First-principles data

## hexagonal MnCrY2O6 in P-6m2, hexagonal
MACE-MPA-0 (machine-learned potential) results
volume: 13.0 Å³/atom

## orthorhombic WTeO6 in Pmm2, orthorhombic
PBEsol results
volume: 13.7 Å³/atom

## PbZnS2 in P3m1
revPBE results
volume: 28.5 Å³/atom

## cubic europium(II) hydride in Fm-3m, cubic
PBEsol results
volume: 13.7 Å³/atom
measured: EuH2 (Pnma): volume 14.20 Å³/atom (diffraction)

## trigonal Sn3SeTe2 in P-3m1, trigonal, -1.5% biaxial strain parallel to (0001)
r²SCAN results
volume: 29.9 Å³/atom

## cubic yttria in Ia-3, cubic, -1.5% biaxial strain parallel to (001)
PET-OMat-S+D3(BJ) (machine-learned potential) results
volume: 14.6 Å³/atom
measured: unstrained Y2O3 (Ia-3): volume 14.89 Å³/atom (diffraction)

## trigonal AlGa2P3 in P3m1, trigonal, -1% biaxial strain parallel to (0001)
CHGNet 0.3.0 (machine-learned potential) results
volume: 20.7 Å³/atom

## rock-salt indium(III) arsenide
PBE results
volume: 23.8 Å³/atom
measured: InAs (F-43m): volume 27.79 Å³/atom (diffraction)

## monoclinic Mo2TaSc in P2/m, monoclinic, -2% biaxial strain parallel to (001)
PET-OMAD-S (machine-learned potential) results
volume: 16.5 Å³/atom

## AlB2N3 in P-6m2
r2SCAN+D3(BJ) results
volume: 10.9 Å³/atom

## monoclinic Nb2AsP in Pc, monoclinic, uniaxial strain ε = +1.5% along [010]
CHGNet 0.3.0+D3(BJ) (machine-learned potential) results
volume: 16.4 Å³/atom

## hexagonal niobium arsenide in P-6m2, hexagonal
PBEsol results
volume: 17.3 Å³/atom
measured: NbAs (I41md): volume 17.39 Å³/atom (diffraction)

## trigonal Zn2Hg3MgS6 in P3m1, trigonal, uniaxial strain ε = -2.25% along [0001]
PBEsol results
volume: 22.7 Å³/atom

## trigonal HgZnTe2 in P3m1, trigonal
PET-MAD-S 1.6 (machine-learned potential) results
volume: 31.9 Å³/atom

## cubic rubidium lead tribromide
PBEsol results
volume: 40.3 Å³/atom

## tetragonal CaGeF4 in P4/nmm, tetragonal
PBE+D3(BJ) results
volume: 13.8 Å³/atom

## hexagonal PdPtSi in P-62m, hexagonal, -1% biaxial strain parallel to (0001)
SevenNet-l3i5 (machine-learned potential) results
volume: 14.7 Å³/atom

## trigonal magnesium orthosilicate in P-3m1, trigonal
PBEsol results
volume: 10.5 Å³/atom
measured: Mg2SiO4 (Pnma): volume 10.34 Å³/atom (diffraction)

## monoclinic Zn2CdMgTe4 in Pm, monoclinic
PBE results
volume: 32.2 Å³/atom

## tetragonal SnCdO2 in P4/nmm, tetragonal, at 0.5 gigapascals
r2SCAN+D3(BJ) results
volume: 15.7 Å³/atom

## orthorhombic BeS2 in Cccm, orthorhombic, +1.5% biaxial strain parallel to (001)
PET-OMat-S (machine-learned potential) results
volume: 21.5 Å³/atom

## orthorhombic Ag3Au in Cmmm, orthorhombic, uniaxial strain ε = -1.5% along [001]
EAM (force field) results
volume: 16.8 Å³/atom

## tetragonal TiZrHfGeO8 in I-4, tetragonal, +1% biaxial strain parallel to (001)
PBE results
volume: 10.9 Å³/atom

## trigonal NbTaC in P-3m1, trigonal, +0.75% biaxial strain parallel to (11-20)
PET-OMat-S (machine-learned potential) results
volume: 14.3 Å³/atom